Task: estimate the HSE result for Cd₃HgSe₂Te₂ (P3m1, #156).
Answer: mean electron mass 0.08 electron masses

Task: estimate the GGA-PBEsol result for KRbLaYTe₄ (P2/m, #10) (-0.8% biaxial strain in the (001) plane) (remark: without LO-TO splitting).
Answer: top optical phonon 166 cm⁻¹

Q: What does PET-MAD-S 1.6 (machine-learned potential) give for hexagonal ZrO (P6̄2m, #189) (+1.6% uniaxial strain along [1-100]) (remark: without LO-TO splitting)?
A: The top optical phonon is 541 cm⁻¹.

Q: What does HISS give for α-Ti (P63/mmc)?
A: The lowest optical phonon at the zone centre (negative if imaginary) is -58.49 cm⁻¹.

Task: estimate the r²SCAN result for Ga₇P₂As₃Sb₂ (R3m, #160).
Answer: density 5.098 g/cm³, mean distance to the nearest neighbour 2.442 Å, lattice constant a 4.060 Å, lattice constant c 69.72 Å and mean distance from the Ga site to its 4 nearest neighbours 2.489 Å

Task: estimate the PET-OMAD-S (machine-learned potential) result for Ag₂CuSbS₄ (I4̄2m, #121).
Answer: elastic constant C44 24.38 GPa, Poisson's ratio (Hill average) 0.381, longitudinal speed of sound in a polycrystal 4.133 km/s, transverse speed of sound in a polycrystal 1.812 km/s and elastic Debye temperature 218.6 K

Q: What does r²SCAN give for W₆PtAg (Pm3̄, #200)?
A: The volume is 15.8 Å³ per atom.

Task: estimate the mBEEF result for TaHfWMo (F4̄3m, #216).
Answer: density of states within about 0.2 eV of the Fermi level 1.081 states/eV per atom and mean Fermi velocity 5.809 10⁵ m/s

Task: estimate the r²SCAN result for MgLuCu₃Ag (R3m, #160).
Answer: density 8.583 g/cm³, mean distance to the nearest neighbour 2.693 Å, lattice constant a 5.088 Å, lattice constant c 12.89 Å and mean distance from the Lu site to its 16 nearest neighbours 3.052 Å

As measured, unstrained Ca5B3O9F (Cm) has a volume of 12.59 Å³/atom (diffraction).
Task: estimate the r²SCAN result for Ca₅B₃O₉F (Cm, #8) (+1.5% uniaxial strain along [010]).
Answer: volume 12.7 Å³ per atom

Q: What does MS0 give for NaBeAs (P6₃/mmc, #194)?
A: The energy of formation is -0.50 eV per atom.

Task: estimate the GGA-PBEsol result for In₃Ga₃AlAs₇ (R3m, #160).
Answer: volume 25.0 Å³ per atom

Measurements on Ba2BiInS5 (Cmc21) find a volume of 27.36 Å³/atom (293 K, diffraction).
Task: estimate the GGA-PBEsol result for Ba₂BiInS₅ (Cmc2₁, #36).
Answer: volume 26.5 Å³ per atom

Q: What does r²SCAN give for RbMgH2F (P4/mmm)?
A: The energy of formation is -1.38 eV per atom.

Q: What does DFT-LDA give for NbW (Cmmm, #65) (at 5 GPa)?
A: The density of states within about 0.2 eV of the Fermi level is 0.595 states/eV per atom and the mean Fermi velocity is 7.855 10⁵ m/s.

Task: estimate the PET-MAD-S 1.6 (machine-learned potential) result for K₂BaSrI₆ (R3, #146) (-1% biaxial strain in the (0001) plane).
Answer: volume 50.1 Å³ per atom

Q: What does DD-RSH-CAM give for SrLa₂Te₂F₄ (I4/mmm, #139) (on the lattice of SrLa2Se2F4)?
A: The calculated smallest direct gap is 1.370 eV.

Q: What does DFT-LDA give for InMnSn (P4/nmm, #129)?
A: The net moment is 1.03 μB per atom.

In experiments on Li3NbO4 (C2/m) at ambient pressure, the volume is 9.48 Å³/atom (300 K, diffraction).
Task: estimate the PET-OMAD-S (machine-learned potential) result for Li₃NbO₄ (I4/mmm, #139) (at 3 GPa).
Answer: volume 8.6 Å³ per atom

Task: estimate the r2SCAN+SOC result for MnRuNiAl (F4̄3m, #216).
Answer: density of states within about 0.2 eV of the Fermi level 0.411 states/eV per atom, largest spin moment on one atom 3.436 μB and largest orbital moment on one atom, in size 0.023 μB

Task: estimate the r2SCAN+D3(BJ) result for GaAt₃ (C2/m, #12).
Answer: density 7.380 g/cm³, mean distance to the nearest neighbour 2.889 Å, lattice constant a 7.213 Å, lattice constant b 12.51 Å, lattice constant c 7.340 Å and β of the conventional cell 108.0 °

Task: estimate the r2SCAN+D3(BJ)-ATM result for RbPtO₆Cl (P312, #149).
Answer: static permittivity 8.2

Q: What does PET-OMat-S (machine-learned potential) give for Sc₆As₂PSe₃ (C2/m, #12) (+2.4% uniaxial strain along [100])?
A: The energy relative to the unstrained cell is 4.699 meV/atom and the uniaxial stress, positive in tension is 3.055 GPa.

Q: What does GGA-PBEsol give for Ta₂Au (I4/mcm, #140)?
A: The density of states within about 0.2 eV of the Fermi level is 0.697 states/eV per atom, the Drude plasma energy (mean over directions) is 3.341 eV, the Drude plasma energy (in the basal plane) is 2.997 eV, the Drude plasma energy (along c) is 3.941 eV, the resistivity times mean free path, ρλ (mean over directions) is 17.16 10⁻¹⁶ Ω m² and the resistivity times mean free path, ρλ (in the basal plane) is 20.73 10⁻¹⁶ Ω m².

Task: estimate the r²SCAN result for Bi₂O₂Te (I4/mmm, #139) (remark: without LO-TO splitting).
Answer: top optical phonon 395 cm⁻¹

Task: estimate the GGA-PBEsol result for BaZn₂GeSi (I4mm, #107).
Answer: resistivity at 300 K 27.8 μΩ cm

Task: estimate the HSE result for ZnInAlS₄ (I4̄, #82).
Answer: lattice constant a 5.557 Å, lattice constant c 10.42 Å, density 3.463 g/cm³, mean distance to the nearest neighbour 2.302 Å and mean distance from S to its 3 nearest neighbours 2.363 Å

Task: estimate the GGA-PBEsol result for A15 Nb₃Ge (+3% uniaxial strain along [001], other dimensions held).
Answer: density of states within about 0.2 eV of the Fermi level 1.230 states/eV per atom and uniaxial stress, positive in tension 7.271 GPa

Q: What does HSE give for VMoN (Imma, #74)?
A: The density of states within about 0.2 eV of the Fermi level is 0.293 states/eV per atom.

Task: estimate the HSE12s+SOC result for BePb2Sn3Te6 (C2/m) (remark: doubtful: the gap is so narrow that the bands may be crossed or inverted).
Answer: calculated smallest direct gap 0.258 eV

Q: What does PBEsol+SOC give for Fe2Si (P-3m1) (+0.75% shear strain between [0001] and [11-20])?
A: The calculated band gap is 0.00 eV.

Q: What does SCAN+rVV10 give for ScPt₂Zn (I4/mmm, #139) (-0.75% uniaxial strain along [100])?
A: The calculated band gap is 0.00 eV.